Calculated properties

trigonal ordered Sn0.0625Si0.4375Ge0.5 [P3m1], point defect Va_Ge⁰ (site 2 of 4), 32-atom cell, μi = μi(pure element) / MACE-MPA-0 (machine-learned potential) / defect formation energy 2.73 eV
tetragonal Sc-Nb-Pd compound ScNbPd6 [P4/mmm], point defect Va_Nb⁰, 32-atom cell, μi = μi(pure element) / HSE06 (remark: doubtful: it includes the strain energy of another functional's geometry) / defect formation energy 1.79 eV
monoclinic K2SrZn2SeS3 [Cm] / SevenNet-0+D3(BJ) (machine-learned potential) / VRH shear modulus G 13.09 GPa / polycrystalline Young's modulus (Hill) 33.99 GPa / max. Γ phonon freq. (computed cell) 295.6 1/cm / ΔE_mix vs. C2/m K2SrZn2S4 and C2/m K2SrZn2Se4 -1.572 meV/atom / νH 0.298 / polycrystalline longitudinal elastic wave velocity vl 3.634 km s⁻¹
trigonal ordered GaP0.25As0.75 [P3m1], point defect P_As⁰ (site 2 of 6), 48 atoms per supercell / EV93 / calculated largest eigenvalue gap in the neighborhood of the Fermi level 1.002 eV / calculated energy gap between occupied and unoccupied states 1.002 eV [observed: GaP0.25As0.75 (alloy, F-43m): band gap 1.72 eV (film, photoluminescence)]
hexagonal tantalum niobium vanadium nitride (Ta2Nb2VN5) [P-6m2], neutral vanadium on the tantalum site, 40-atom cell, μi = μi(pure element) / HSE06 (remark: doubtful: it includes the strain energy of another functional's geometry) / defect formation energy 0.29 eV
tetragonal ordered PbSe0.5Te0.5 [P4/nmm], (001) facet, 12.6 Å thick / LDA / VBM depth below vacuum 4.63 eV
Sn5Ge5Si6 [P3m1], In substituting for Ge (site 5 of 5), 1 in 15 / r2SCAN / substitution energy E_sub 0.11 eV
Ca2Ge3O8 [C2/m] / r2SCAN / atomic volume 11.6 Å³ per atom
monoclinic Zr-Ta-Mo compound ZrTa5Mo6 [C2/m], point defect Va_Ta⁰ (site 2 of 3), 24 atoms per supercell / r²SCAN+SOC / density of states N(E) averaged over approximately EF ± 0.4 eV 0.925 states/eV per atom
triclinic ordered LaAl0.25Ga0.75O3 [P-1] / r2SCAN / electron effective mass m* 1.64 m₀
tetragonal ordered Sn0.875Ge0.125O [P4mm], point defect Al_Sn (site 3 of 5), 1/14 substitution / HSE06 (remark: doubtful: it includes the strain energy of another functional's geometry) / substitution energy E_sub -1.30 eV
tetragonal scandium cobalt silicide (Sc2CoSi2) [P4/mbm], (100) facet, 9.1 Å thick / PBEsol / surface formation energy 1.95 J/m2
SiAs2 (silicon diarsenide), point defect Va_Si⁰ (site 2 of 2) in a sheet, 48 atoms per supercell / vdW-DF3-opt1 (remark: doubtful) / calculated largest eigenvalue gap in the neighborhood of the Fermi level 0.521 eV
Ag-Cu compound Ag4Cu, thin film exposing the (0001) face, approx. thickness: 11 Å, orientation: {111} (parent cubic basis) / HISS / work function φ 4.48 eV
trigonal BaMnP2S8 [P-3], (10-10) facet, 10.0 Å thick / LDA / calculated band-gap energy 0.35 eV
monoclinic Co-Cu-Al compound CoCu5Al4 [C2/m], (010) facet, 5.9 Å thick / r2SCAN (remark: doubtful) / spin polarization near the Fermi level -4.21 %
orthorhombic CuIrGeS4 [Imma], point defect Ir_Ge⁰, 28-atom cell, μi = μi(pure element) / PBEsol / defect formation energy 0.37 eV
orthorhombic Ni-In compound Ni5In [Cmmm], (100) facet, 3.6 Å thick / AM05 / total magnetic moment per atom 0.39 μB/atom
orthorhombic Ti4Fe2Ir4Pd2ZnGa3 [Fmm2] / v2-sregTM / total magnetic moment per atom 0.07 μB/atom
monoclinic magnesium cobalt fluoride (MgCoF5) [C2/c], point defect Va_F⁰ (site 3 of 3), 28 atoms per supercell / r²SCAN+rVV10 (remark: not the ground state) / net spin magnetic moment per cell 15 Bohr magnetons / largest single-site spin moment (m_max) 3.130 Bohr magnetons
trigonal hafnium iridium aluminum silicide (Hf3IrAl3Si2) [P31m], point defect Sb_Si, 1/6 substitution / r2SCAN / density of states N(E) averaged over approximately EF ± 0.4 eV 0.578 states/eV per atom
rhombohedral scandium tin nitride (Sc2SnN) [R-3m], (11-20) facet, 9.8 Å thick / optB88-vdW / density of states N(E) averaged over approximately EF ± 0.2 eV 0.519 states/eV per atom
monoclinic cesium ruthenium oxide (Cs4RuO4) [C2/m], (010) facet, 13.2 Å thick / LDA (remark: doubtful: it includes the strain energy of another functional's geometry) / surface formation energy 0.53 J/m2
tetragonal lanthanum zinc silicide (LaZn3Si) [I4mm], point defect La_Zn⁰ (4-fold site), 25-atom cell, μi = μi(pure element) / PBEsol / defect formation energy 2.09 eV
monoclinic yttrium scandium niobium oxide (YScNb2O8) [C2], point defect S_O (site 4 of 4), 1/16 substitution / r2SCAN / unit-cell parameter a 7.103 angstrom / b-axis length 10.97 angstrom / unit-cell parameter c 5.117 angstrom / avg. dopant–NN distance 2.349 angstrom / change in cell volume per atom 5.178 %
trigonal Zr-Pd-Zn-Al compound Zr2Pd4ZnAl [P-3m1], point defect In_Pd (next to 4 Pd, 3 Zn and 4 Zr), 1/16 substitution / mBEEF (remark: doubtful: it includes the strain energy of another functional's geometry) / substitution energy E_sub 0.99 eV
AuSn2 [C2/c] / HISS / calculated band-gap energy 0.00 eV [observed: AuSn2 (Pbca): band gap 0 eV (a metal, no gap)]
monoclinic Sc4GeO8 [C2/m] / LDA / calculated largest eigenvalue gap in the neighborhood of the Fermi level 3.316 eV / calculated energy gap between occupied and unoccupied states 3.316 eV
Au3SnSb2 [I4/mmm], neutral Au vacancy (next to 2 Sb and 4 Sn), 30-atom cell, from the pure elements / PBEsol / defect formation energy 1.00 eV
Sr2Pt4AlSi3 [C222] / PBEsol / unit-cell parameter a 6.003 angstrom / b-axis length 6.020 angstrom / unit-cell parameter c 10.09 angstrom
monoclinic Fe-Pd-Pt compound Fe2Pd8Pt [C2/m] / MACE-MPA-0 (machine-learned potential) / formation energy -0.09 eV atom⁻¹
trigonal Hf2NbSe2Te4 [P3m1], point defect Va_Te⁰ (site 4 of 4), 36-atom cell, μi = μi(pure element) / PET-OMAD-S (machine-learned potential) (remark: doubtful: it includes the strain energy of another functional's geometry) / defect formation energy 2.92 eV